lithium indium oxide [I41/amd, tetragonal], -1.5% biaxial strain parallel to (001); DFT (PBEsol); atomic volume 10.9 Å3/atom
TiSn3S3Se5 [P3m1], +1% biaxial strain in the (0001) plane, other dimensions held; DFT (r2SCAN); harmonic average of the effective mass of holes over crystal directions 0.886 m_e
Mo2NbCrC2 [P3m1, trigonal]; DFT (PBEsol); atomic volume 12.0 Å3/atom
aluminum antimonide [F-43m, cubic]; PET-OMAD-S (machine-learned potential); atomic volume 29.1 Å3/atom [observed: volume 28.86 Å³/atom (diffraction)]
WMoO6 [P4/nmm], -0.5% biaxial strain in the (110) plane; DFT (PBEsol); atomic volume 13.8 Å3/atom
TiZr2S6 [Immm]; DFT (PBE); N(E) within ~0.2 eV of E_F 0.433 states/eV per atom; spin polarization near E_F 53.87 %; maximum local spin moment 0.201 μB
Mg2WB6 [P6/mmm], +1% biaxial strain in the (0001) plane; DFT (PBE); N(E) within ~0.2 eV of E_F 0.256 states/eV per atom
Al2ScYN4 [Pmm2, orthorhombic], -1.5% biaxial strain parallel to (100); LAK; calculated direct band gap 1.630 eV